First-principles data

With DFT (PBEsol), we obtain for MoNbO$_5$ (space group Amm2, no. 38) ([001] axis strained uniaxially by -0.5%) an average volume per atom of 13 Å3/atom.
Calculations on Sn$_2$Si$_3$ (space group Cm, no. 8) with DFT (PBEsol) yield an average volume per atom of 25 Å3/atom.
Calculations on AlB3P4 (space group Imm2) with PBE+D3(BJ) yield an average volume per atom of 17 Å3/atom.
With MACE-MPA-0 (machine-learned potential), we obtain for rhombohedral KNbO3 (space group R3m) (started as R3c) an average volume per atom of 14 Å3/atom. In the lab, KNbO3 (P4mm) shows a volume of 12.98 Å³/atom (diffraction).